Calculated properties

Crystal  Space group  System  Theory  Remark  Result  experiment
B3N2P  P-6m2  -  r²SCAN+rVV10  doubtful: the gap is so narrow that the bands may be inverted  mean electron mass 0.11 m_e  -
Sn<sub>2</sub>ZrS<sub>6</sub>  -  2D sheet, -1% in-plane biaxial strain  HSE06@PBE  -  electron affinity 5.34 eV  -
GaAs  P6<sub>3</sub>/mmc  under an applied pressure of 1.5 GPa  GFN1-xTB (tight binding)  -  volume 26.3 Å³/atom  GaAs (F-43m) at ambient pressure: volume 22.59 Å³/atom (diffraction)
GaTlS<sub>2</sub>  -  2D sheet, keeping the TlGaSe<sub>2</sub> lattice  HSE06@PBE  doubtful  electron affinity 4.81 eV  -
Ge<sub>2</sub>SSe  P1  -  PBEsol  -  mean electron mass 0.26 m_e  -
Sn3SSe5  P3m1  -  PET-OMat-S+D3(BJ) (machine-learned potential)  -  bulk modulus 32 GPa  -
Ti<sub>2</sub>ZrBa<sub>3</sub>O<sub>9</sub>  P-3m1  -  r2SCAN  -  bulk modulus 174 GPa  -
Sn<sub>2</sub>Si<sub>2</sub>CGe<sub>3</sub>  Amm2  +0.5% [010] uniaxial strain  SevenNet-l3i5 (machine-learned potential)  doubtful: it relaxed to a cell whose proportions differ from the given one's by over 8%  volume 22.1 Å³/atom  -